With HSE, we obtain for AgBaO2 (space group P4/mmm, No. 123) a volume of 16.7 Å³ per atom.

With MS0, we obtain for Ga3Ni2Sr (space group P6/mmm, No. 191) a volume of 16.8 Å³ per atom.

Calculations on Cu8Rh (space group I4/mmm, No. 139) with GFN1-xTB (tight binding) yield a volume of 13.9 Å³ per atom.

Calculations on Al2Mg2S2Se3 (space group P-3m1, No. 164) with r2SCAN+D3(BJ) yield a volume of 21.8 Å³ per atom.

Calculations on body-centered cubic W with GGA-PBEsol yield a volume of 15.7 Å³ per atom. In experiments on it, the volume is 15.85 Å³/atom (298 K, diffraction).

Calculations on HfSnSe4 (space group C2/m) with optPBE-vdW yield a volume of 27.2 Å³ per atom.

Calculations on C15 Cr2Ti with HSE yield a volume of 13.0 Å³ per atom. In the lab, Cr2Ti (P63/mmc) shows a volume of 14.05 Å³/atom (diffraction).

Calculations on CdHgSnSiBi4 (space group I-4) with MACE-MPA-0 (machine-learned potential) yield a volume of 37.5 Å³ per atom.

Calculations on KSTl (space group P3m1, No. 156) with r²SCAN yield a volume of 32.0 Å³ per atom.

With r²SCAN, we obtain for B4Ca2Co4NO (space group Cmmm, No. 65) a volume of 10.2 Å³ per atom.

Calculations on CuO (space group F-43m, No. 216) with PET-OMAD-S (machine-learned potential) yield a volume of 11.0 Å³ per atom. In the lab, CuO (C2/c) shows a volume of 10.13 Å³/atom (diffraction).

With WC, we obtain for LaSTeTl (space group R3m, No. 160) a volume of 32.1 Å³ per atom.

Calculations on HfO2 (space group P42/nmc) (+1.2% biaxial strain in the (100) plane) with revTPSS yield a volume of 11.1 Å³ per atom. Measurements on unstrained HfO2 (P21/c) find a volume of 11.53 Å³/atom (diffraction).

With r2SCAN+D4, we obtain for ordered Ba0.8Sr0.2O (space group I4/m, No. 87) a volume of 20.3 Å³ per atom.

Calculations on MgMnPt2 (space group Pmmm, No. 47) ([110] axis strained uniaxially by +1.5%) with GGA-PBEsol yield a volume of 14.8 Å³ per atom.

With optB88-vdW, we obtain for Hf2Te6Ti (space group C2/m, No. 12) a volume of 30.7 Å³ per atom.